1. monoclinic AlPd₃WMo₂Ge₂ (space group Pm), lattice fixed to that of Mo₂WCo₃AlGe₂: HSE06 computed E_gap 0.00 eV
2. hexagonal PtCaO₃ (space group P6₃mc): PET-OMAD-S (machine-learned potential) (remark: without LO-TO splitting) highest-frequency Γ mode without LO–TO splitting 677 cm-1
3. monoclinic ZnSr₂O₂I₂ (space group C2/m): PBEsol lattice constant a 11.69 Å, b 4.127 Å, unit-cell parameter c 8.293 Å, ρ 5.197 g/cm^3, avg. NN distance rNN 2.411 Å, β (conventional cell) 122.8 °
4. SbGaN2 (space group R-3m): PBEsol (remark: without LO-TO splitting) highest-frequency Γ mode without LO–TO splitting 452 cm-1
5. Co5Si (space group P-62m): r²SCAN electronic DOS in a window of about ±0.2 eV centered on the Fermi energy 0.963 states/eV per atom, electron spin polarization in an energy window around EF -68.58 %, maximum atom-resolved spin moment 1.738 Bohr magnetons
6. tetragonal LiAlSe₂ (lithium aluminum diselenide) (space group I-42d), uniaxially strained by -0.8% along [100]: r²SCAN computed Eg (direct) 3.537 eV [experiment: unstrained LiAlSe2 (Pna21): band gap = 3.6 eV (powder, optical band gap)]
7. HfZrC2 (space group P63/mmc): r²SCAN average volume per atom 12.8 Å³ per atom
8. InSbSSe2 (space group P3m1): OFR2 orientationally averaged effective hole mass (harmonic average) 0.530 m_e, median optical excitation energy 3.126 eV
9. monoclinic Ca₂N₂Br (space group C2/c): LDA (remark: doubtful: the average over energy may be far from the value at the Fermi level itself, and can even change the other way) electronic DOS in a window of about ±0.2 eV centered on the Fermi energy 0.424 states/eV per atom
10. tetragonal Al₃AgCo₃ (space group I4mm), lattice fixed to that of Co₃AgCu₃: PBEsol+DMFT long-time d-shell moment in the paramagnet (maximum over sites) 0.907 Bohr magnetons, maximum equal-time d-shell moment 1.623 Bohr magnetons, mass enhancement m*/m 1.946
11. triclinic C₁₈H₄I₄N₄S₄ (space group P-1), under 4 GPa pressure: LDA (remark: doubtful) CBM effective mass 0.77 m_e
12. tetragonal Pt₂MnSc (space group P4/mmm), (001) biaxial strain, ε = -3.6%: r²SCAN net magnetic moment μ 0.96 μB per atom
13. monoclinic C₈H₁₀N₂ (space group P2₁/c), under 6 GPa pressure: GW (G0W0 from PBEsol) computed E_gap 8.30 eV
14. orthorhombic Co₂Ir₃ (space group Cmmm): PBEsol bulk modulus B0 312 GPa
15. trigonal ordered In₀.₅Al₀.₅N (space group P3m1): DSH computed Eg (direct) 2.413 eV [experiment: In0.5Al0.5N (alloy, wurtzite, P63mc): optical gap = 2.56 eV (film, sputtered on sapphire, degenerate n-type 10^20-10^21 cm-3, Burstein-Moss shifted)]
16. rhombohedral ZnCd₆S₂Se₅ (space group R3m): Stillinger-Weber (force field) (remark: without LO-TO splitting) highest-frequency Γ mode without LO–TO splitting 363 cm-1
17. cubic AlZnAgPd (space group F-43m): HSE06 (remark: without LO-TO splitting) highest-frequency Γ mode without LO–TO splitting 231 cm-1
18. tetragonal VRu₂O₆ (space group P-42₁m): r²SCAN computed E_gap 0.00 eV
19. orthorhombic Ag₃RhLa₄ (space group Pmm2), (100) biaxial strain, ε = -0.75%: HSE06 average volume per atom 27.8 Å³ per atom
20. Ca2N2Cl (space group C2/c): PET-MAD-S 1.6 (machine-learned potential) (remark: without LO-TO splitting) highest-frequency Γ mode without LO–TO splitting 1288 cm-1
21. rhombohedral Al₄Ni₂PtTi (space group R3m): SevenNet-0 (machine-learned potential) elastic tensor component C11 202.4 GPa, elastic tensor component C12 153.9 GPa, elastic tensor component C13 111.0 GPa, elastic tensor component C33 169.5 GPa, elastic tensor component C44 -0.48 GPa
22. rhombohedral AlPt₄Nb₂Ti (space group R-3m), lattice fixed to that of TiNb₂Ru₄Al: r²SCAN computed E_gap 0.00 eV
23. tetragonal Mn₂Zr₂CSn₂ (space group I4/mmm): LDA electronic DOS in a window of about ±0.2 eV centered on the Fermi energy 0.768 states/eV per atom, electron spin polarization in an energy window around EF -12.76 %, maximum atom-resolved spin moment 0.920 Bohr magnetons
24. Zn2GaMg (space group Pmma), -1% uniaxial strain along [001]: PBEsol average volume per atom 16.2 Å³ per atom